Q: What does PET-OMat-S (machine-learned potential) give for NbMo [No. 221]?
A: The volume is 16.9 Å³ per atom.

Task: estimate the MACE-MPA-0 (machine-learned potential) result for Pb2SbVO6 [No. 38].
Answer: volume 13.6 Å³ per atom

Q: What does r2SCAN meta-GGA give for In5GaAs6 [No. 8] (+1.2% biaxial strain in the (001) plane)?
A: The volume is 28.0 Å³ per atom.

In experiments on FeSn2 (I4/mcm), the volume is 18.92 Å³/atom (295 K, diffraction).
Q: What does DFT (PBEsol) give for CuAl2-type FeSn2 (spins alternating (100) planes)?
A: The volume is 18.2 Å³ per atom.

When unstrained CdCr2Se4 (Fd-3m) is measured, the volume is 22.12 Å³/atom (diffraction).
Q: What does DFT (PBE) give for CdCr2Se4 spinel (-2% uniaxial strain along [111])?
A: The volume is 22.7 Å³ per atom.

Q: What does r2SCAN meta-GGA give for PbSrTi2O6 [No. 225]?
A: The volume is 12.1 Å³ per atom.

Task: estimate the DFT (PBE) result for La2V3Ge4Si [No. 72].
Answer: volume 19.4 Å³ per atom

Measurements on SnO2 (P42/mnm) find a volume of 11.92 Å³/atom (diffraction).
Task: estimate the MACE-MPA-0+D3(BJ) (machine-learned potential) result for SnO2 [No. 137].
Answer: volume 11.5 Å³ per atom

Experiment gives unstrained Gd2O3 (Ia-3) a volume of 15.80 Å³/atom (293 K, diffraction).
Task: estimate the r2SCAN meta-GGA result for A-type Gd2O3 (-3% uniaxial strain along [1-100]).
Answer: volume 14.2 Å³ per atom

In the lab, unstrained FeS2 (Pnnm) shows a volume of 13.61 Å³/atom (diffraction).
Q: What does r2SCAN meta-GGA give for marcasite FeS2 (+3% biaxial strain in the (001) plane)?
A: The volume is 14.2 Å³ per atom.

Task: estimate the EAM (force field) result for Fe3Co10Pt [No. 156] (-2% biaxial strain in the (0001) plane).
Answer: volume 11.1 Å³ per atom

Experimentally, Mo (Im-3m) has a volume of 15.59 Å³/atom (diffraction).
Task: estimate the DFT (PBE) result for Mo [No. 139].
Answer: volume 16.1 Å³ per atom

Experimentally, GeBi2Te4 (R-3m) at ambient pressure has a volume of 29.61 Å³/atom (diffraction).
Task: estimate the rev-vdW-DF2 result for GeBi2Te4 [No. 166] (at 1.5 GPa).
Answer: volume 31.3 Å³ per atom

Q: What does MACE-MPA-0 (machine-learned potential) give for In4P3As [No. 38] (+2% uniaxial strain along [001])?
A: The volume is 27.5 Å³ per atom.

In the lab, BiFeO3 (R3c) shows a volume of 12.47 Å³/atom (295 K, diffraction).
Task: estimate the r2SCAN meta-GGA result for BiFeO3 [R3m] (remark: doubtful).
Answer: volume 13.2 Å³ per atom

Task: estimate the SevenNet-l3i5 (machine-learned potential) result for ZrTi3S8 [No. 21].
Answer: volume 20.5 Å³ per atom

Task: estimate the DFT (PBEsol) result for Ca2YCP [No. 123].
Answer: volume 21.6 Å³ per atom

Q: What does DFT (PBEsol) give for Zn2SSe [No. 156] (-2.25% uniaxial strain along [0001])?
A: The volume is 20.6 Å³ per atom.

Task: estimate the DFT (PBE) result for Pb2SSe [No. 166] (+1.2% biaxial strain in the (10-10) plane).
Answer: volume 28.9 Å³ per atom

Q: What does DFT (PBEsol) give for Sr2MgPb2O7 [No. 113]?
A: The volume is 17.3 Å³ per atom.

Q: What does PET-OMat-S+D3(BJ) (machine-learned potential) give for Ga3AlP2As2 [No. 8] (+0.75% uniaxial strain along [001])?
A: The volume is 21.6 Å³ per atom.

Task: estimate the DFT (PBEsol) result for luzonite-type In3GaAs4 [No. 215].
Answer: volume 26.8 Å³ per atom

Experimentally, SrTiO3 (Pm-3m) has a volume of 11.85 Å³/atom (diffraction).
Q: What does optB88-vdW give for cubic SrTiO3 [No. 221]?
A: The volume is 12.1 Å³ per atom.

Task: estimate the SevenNet-l3i5 (machine-learned potential) result for spinel CuCo2Se4 [Fd-3m].
Answer: volume 18.0 Å³ per atom

Q: What does SevenNet-l3i5 (machine-learned potential) give for Zn3SeTe2 [No. 186]?
A: The volume is 27.7 Å³ per atom.

Task: estimate the rev-vdW-DF2 result for GeC [No. 194] (at 0.5 GPa).
Answer: volume 15.8 Å³ per atom

Q: What does GFN1-xTB (tight binding) give for SnGe [No. 53]?
A: The volume is 28.3 Å³ per atom.

Task: estimate the DFT (PBEsol) result for Sc2GaAlO6 [No. 187] (-2.4% uniaxial strain along [11-20]).
Answer: volume 10.6 Å³ per atom

Q: What does DFT (PBEsol) give for GaAlP2 [No. 115] (-2.4% biaxial strain in the (100) plane)?
A: The volume is 19.6 Å³ per atom.

Task: estimate the PET-OMAD-S (machine-learned potential) result for TaMo3 [R-3m].
Answer: volume 15.8 Å³ per atom

Q: What does MACE-MPA-0 (machine-learned potential) give for PdAuSn8 [No. 21] (-3% uniaxial strain along [010])?
A: The volume is 25.2 Å³ per atom.

As measured, YAuIn (P-62m) has a volume of 22.24 Å³/atom (diffraction).
Q: What does DFT (PBE) give for YAuIn [P-62m]?
A: The volume is 23.2 Å³ per atom.